Simulation summary

Compound & Space group & Case & Method & Remark & Result & experimental value \\
\hline
tetragonal Au₃Cu₄Si & P4/mmm & - & PET-OMat-S (machine-learned potential) & - & E_form -0.01 eV per atom & - \\
monoclinic CdMgO₆Sn₄ & Pm & ε_biax = +2% in the (001) plane & HSE06+D3(BJ) & - & calculated electronic band gap 0.96 eV & - \\
hexagonal CCuNTe & P6₃mc & - & LDA & - & bulk modulus 47 GPa & - \\
tetragonal MgPbSe₃Sn & I4mm & - & PET-OMAD-S (machine-learned potential) & without LO-TO splitting & highest-frequency Γ mode without LO–TO splitting 245 1/cm & - \\
monoclinic Au₈Fe₃ & C2/m & ferromagnetic configuration & HSE06 & - & magnetic moment per atom 0.99 μ_B/atom & - \\
InGa4AlN6 & P3 & - & PET-OMAD-S (machine-learned potential) & - & arithmetic mean of the Voigt and Reuss shear moduli 92.15 GPa; VRH-averaged elastic modulus E 234.7 GPa; c11 307.7 GPa; c12 122.0 GPa; c13 90.22 GPa; c33 333.2 GPa & - \\
tetragonal MoZr₈ & I4/mmm & - & MACE-MPA-0 (machine-learned potential) & - & E_form 0.05 eV per atom & - \\
Mg3SiS2F6 & P-3m1 & - & rev-vdW-DF2 & - & calculated electronic band gap 3.53 eV & - \\
orthorhombic Si₆V₂W & C222 & -2% strain applied along the [001] axis & rMS-RPBEl & - & calculated electronic band gap 0.00 eV & - \\
orthorhombic AlGaN₅Sc₃ & Imm2 & - & PET-MAD-S 1.6 (machine-learned potential) & - & wavenumber of the lowest-lying optical phonon at the Brillouin zone centre (negative if imaginary) 56.05 1/cm & - \\
monoclinic Cd₄SSe₃TeZn & C2 & Imm2-ordered, unlike-pair fraction 20% & SevenNet-l3i5 (machine-learned potential) & - & total energy with respect to the Imm2 configuration with 40% unlike-atom pairs 0.233 meV per atom & - \\
orthorhombic CrCu₃ & Pmmn & at the lattice parameters of CrRh₃ & TM & - & density of states N(E) averaged over approximately EF ± 0.2 eV 0.630 states/eV per atom; spin polarization near EF 19.74 %; maximum local spin moment 3.355 Bohr magnetons & - \\
orthorhombic stannous oxide (SnO) & Cmce & - & HSE06+D3 & - & CBM effective mass 0.31 m₀ & - \\
BaPdSe3 & P63/mmc & - & MACE-MPA-0 (machine-learned potential) & without LO-TO splitting & highest-frequency Γ mode without LO–TO splitting 206 1/cm & - \\
orthorhombic LiNOSn & Pmmn & - & PET-OMAD-S (machine-learned potential) & - & arithmetic mean of the Voigt and Reuss shear moduli 69.74 GPa; VRH-averaged elastic modulus E 171.2 GPa; isotropic Poisson ratio (VRH) 0.228; longitudinal sound velocity vl (polycrystalline) 5.711 km/s; transverse sound velocity vt of the polycrystalline aggregate 3.391 km/s; elastic Debye temperature θD 508.1 K & - \\
SrCa2MoN4 & Pmn21 & - & TPSS & - & calculated direct band gap 2.814 eV & - \\
triclinic CdHf₄Pt₄Zn₃ & P1̄ & ε_biax = -1.2% in the (010) plane & PBEsol & - & cell volume per atom 16.9 Å³/atom & - \\
orthorhombic Ag₂HgS₂SnTe₂ & Fmm2 & - & TASK & doubtful: the gap is so narrow that the bands may be inverted & CBM effective mass 0.08 m₀ & - \\
tetragonal LiLuO₂ & I4₁/amd & (110)-plane biaxial strain: +1.5%, cell clamped out of plane & PET-OMat-S (machine-learned potential) & - & E_strained − E_unstrained 4.284 meV per atom; mean in-plane normal stress in the tension-positive convention 3.765 GPa & - \\
B8 magnesium telluride & - & +0.5% strain applied along the [11̄00] axis & PBEsol & - & cell volume per atom 25.8 Å³/atom & unstrained MgTe (P63mc): volume = 33.00 Å³/atom (diffraction) \\
ScNi3B2 & P6/mmm & - & r²SCAN & - & cell volume per atom 10.3 Å³/atom & - \\
monoclinic As₂Ba₃In₂P₂ & Cm & (001)-plane biaxial strain: +1.5%, cell clamped out of plane & evGW@r2SCAN & - & calculated electronic band gap 0.85 eV & - \\
monoclinic Cu₂In₂S₅Zn & Cm & - & HSE06 & - & calculated direct band gap 1.221 eV & - \\
cubic GeNi₂Se₄ & Fd3̄m & - & LDA & - & calculated electronic band gap 0.00 eV & - \\